Simulation summary

crystal & symmetry & case & expt. & theory & atomic volume [A^3/atom] \\
\hline
ordered GeSn₁.₅Si₀.₅N₄ & Pm, #6 & -1.5% (100) biaxial strain & - & PBE & 14.2 \\
Mn₂NiCuSb₂ & R3m, #160 & uniaxial strain ∥ [0001]: -0.8% & - & PBEsol & 17.1 \\
LiRhIn₂ & Fm-3m, #225 & - & - & rSCAN & 17.0 \\
CoAgGa & P3m1 & spins alternating (10-10) planes & - & vdW-DF-cx & 14.3 \\
gray tin (Sn) & - & - & volume 34.19 Å³/atom (diffraction) & optB86b-vdW & 35.9 \\
NbAs & I41md & - & volume 17.39 Å³/atom (diffraction) & rSCAN & 17.7 \\
rock-salt BaTe & Fm-3m & +3.6% uniaxial strain along [001] & unstrained BaTe (Fm-3m): volume 42.62 Å³/atom (diffraction) & PBEsol & 43.1 \\
Na2CuO2 & Immm & - & - & PBE & 13.6 \\
In₃GaAl₂N₆ & P3m1, #156 & +2.4% (11-20) biaxial strain & - & PBEsol & 13.5 \\
Ba₂TiSnO₆ & P4/mmm, #123 & - & - & r²SCAN & 13.5 \\
NaBr₂F & P4/mmm, #123 & - & - & WC & 23.8 \\
HfNb3N4 & C2/m & - & - & PBE & 10.9 \\